1. Hf2ZrSr3O9 in P4/mmm, tetragonal: SevenNet-0 (machine-learned potential) energy of formation -3.3 eV per atom
2. TiCoGa5 in P4/mmm, at 6 GPa: GGA-PBE change in volume -4.788 %
3. AgLiH2 in I41/amd, tetragonal: rev-vdW-DF2 computed band gap 0.0 eV
4. CaH2O2, 2D slab: DFT-LDA electron affinity 0.7 eV
5. Pt in Fm-3m: GFN1-xTB (tight binding) volume 17 Å³ per atom [measured: volume 15.08 Å³/atom (diffraction)]
6. Ni in Fm-3m, +0.75% shear strain between [110] and [001]: GGA-PBE mean distance to the nearest neighbour 2.480 Å, shortest distance from Ni to its first shell of neighbours 2.480 Å, longest distance from Ni to its first shell of neighbours 2.493 Å
7. YInN2 in P21/m, +3% biaxial strain in the (010) plane: r²SCAN mean in-plane stress, positive in tension 8.172 GPa
8. NaLaHf2O6 in I-42m, +2% biaxial strain in the (110) plane: SevenNet-0 (machine-learned potential) energy relative to the unstrained cell 11.28 meV/atom, mean in-plane stress, positive in tension 6.468 GPa